Computed values

MACE-MPA-0 (machine-learned potential) gives rhombohedral Sc2Cd2O5 (space group R3m, No. 160) a shear modulus (VRH average) of 29.32 GPa, an aggregate Young's modulus Y (VRH) of 81.53 GPa, a stiffness matrix element C11 of 177.9 GPa, a stiffness matrix element C12 of 117.5 GPa, a stiffness matrix element C13 of 80.21 GPa and a stiffness matrix element C33 of 205.6 GPa.
BEEF-vdW predicts that CdZn2In2O6 (space group R3m) (remark: doubtful: it includes the strain energy of another functional's geometry) has an E_f of -1.39 eV per atom.
optB88-vdW predicts that 2H-tungsten diselenide (space group P63/mmc, No. 194) (+3.6% [11-20]/[1-100] shear strain) (remark: without LO-TO splitting) has an ω_max(Γ) of 296 cm-1. Experiment gives unstrained WSe2 (P63/mmc) a highest zone-centre phonon of 310 cm⁻¹ (resonant Raman scattering).
r2SCAN predicts that cubic PdCuY2 (space group Fm-3m, No. 225) has a DOS near EF (about ±0.2 eV) of 0.651 states/eV per atom, a Fermi velocity averaged over the Fermi surface of 5.667 10⁵ m/s, a direction-averaged Drude plasma frequency of 5.617 eV and a bulk resistivity × MFP, directional mean of 9.461 10⁻¹⁶ Ω m².
r2SCAN predicts that SnSiSe3 (space group R-3) (remark: doubtful: it relaxed to a cell whose proportions differ from the given one's by over 8%) has a directional harmonic mean hole mass ⟨1/mh*⟩⁻¹ of 0.645 m0, a shear modulus (VRH average) of 12.12 GPa, an aggregate Young's modulus Y (VRH) of 31.01 GPa, a stiffness matrix element C11 of 92.14 GPa, a stiffness matrix element C12 of 39.30 GPa and a stiffness matrix element C13 of 10.33 GPa.
BEEF-vdW gives trigonal MoHfS3Te (space group P3m1, No. 156) a volume per atom of 22.8 Å³/atom.
HSE06 predicts that orthorhombic InAl7Cu2Ag2 (space group Fmm2, No. 42) has a bulk elastic modulus of 85 GPa.
LDA gives tetragonal ZnAg2Au (space group P4/mmm, No. 123) a DOS near EF (about ±0.2 eV) of 0.288 states/eV per atom and a Fermi velocity averaged over the Fermi surface of 11.17 10⁵ m/s.
MACE-MPA-0 (machine-learned potential) gives rhombohedral Mo4Ta3 (space group R3m, No. 160) a volume per atom of 16.7 Å³/atom.
HSE06 predicts that tetragonal AlHgZn (space group P4/nmm, No. 129) has a computed bandgap energy of 0.00 eV.
r2SCAN predicts that orthorhombic strontium yttrium oxide (space group Cmcm, No. 63) has a ρ of 5.258 g cm⁻³, an average nearest-neighbor distance of 2.278 Å, an a-axis lattice constant of 3.363 Å, a lattice constant b of 11.15 Å, a c-axis length of 11.10 Å and a mean distance between the yttrium site and the 6 closest atoms of 2.301 Å. Experiment gives SrY2O4 (Pnma) a density of 5.28 g/cm³ (ceramic, 298 K, bulk density of sintered sample, 98.8% dense).
HSE06 gives rhombohedral Al2Ga3PAs4 (space group R3m, No. 160) (lattice parameters set to In3Al2PAs4 values) a computed bandgap energy of 0.88 eV.